Computed values

Q: What does DFT (LDA) give for TaLaBa₂O₆ (C2/m, No. 12)?
A: The V/N is 15.5 Å³ per atom.

Task: estimate the AM05 result for WLuBa₂O₆ (C2/m, No. 12).
Answer: V/N 14.3 Å³ per atom

In experiments on unstrained Sn2Rh (I4/mcm), the volume is 19.37 Å³/atom (diffraction).
Q: What does PET-MAD-S 1.6 (machine-learned potential) give for Sn₂Rh (Fm3̄m, No. 225) (+2% equibiaxial strain in (001))?
A: The V/N is 21.6 Å³ per atom.

Q: What does Stillinger-Weber (force field) give for ordered Cd₀.₂₅Hg₀.₂₅Zn₀.₅Se (Cm, No. 8) (+1% [100] uniaxial strain)?
A: The V/N is 25.3 Å³ per atom.

Task: estimate the DFT (LDA) result for CdZnTe2 (Pmm2) (-1% biaxial strain in the (001) plane).
Answer: V/N 30.1 Å³ per atom

Task: estimate the AM05 result for Li₂CaSiSTe₃ (Cm, No. 8).
Answer: V/N 25.9 Å³ per atom

Q: What does DFT (LDA) give for In₂NbTi₃ (P4/mmm, No. 123) (pressure: 10 GPa)?
A: The V/N is 16.3 Å³ per atom.

Task: estimate the DFT-r2SCAN result for Ga2B2AsBi3 (C2).
Answer: V/N 23.6 Å³ per atom

Task: estimate the PET-OMat-S (machine-learned potential) result for Ru₂NbTi (C2/m, No. 12).
Answer: V/N 15.4 Å³ per atom

Q: What does optB86b-vdW give for Ga₃AuBa (I4mm, No. 107)?
A: The V/N is 22.6 Å³ per atom.

Task: estimate the DFT-PBEsol result for Cd2SrWO6 (C2/m).
Answer: V/N 13.7 Å³ per atom

Task: estimate the DFT-HSE06 result for Ti4Si3Pt (Cmmm).
Answer: V/N 14.4 Å³ per atom

Task: estimate the PET-OMat-S (machine-learned potential) result for Sn₆SSe₄Te (P3m1, No. 156).
Answer: V/N 28.3 Å³ per atom

Q: What does MACE-MPA-0+D3(BJ) (machine-learned potential) give for NiHf₂S₄ (Cm, No. 8)?
A: The V/N is 18.3 Å³ per atom.

As measured, ZnAu (Pm-3m) has a volume of 15.48 Å³/atom (diffraction).
Q: What does rev-vdW-DF2 give for ZnAu (P6̄m2, No. 187)?
A: The V/N is 18.7 Å³ per atom.

Q: What does SG4 give for PbBaF₄ (P4/mmm, No. 123)?
A: The V/N is 18.3 Å³ per atom.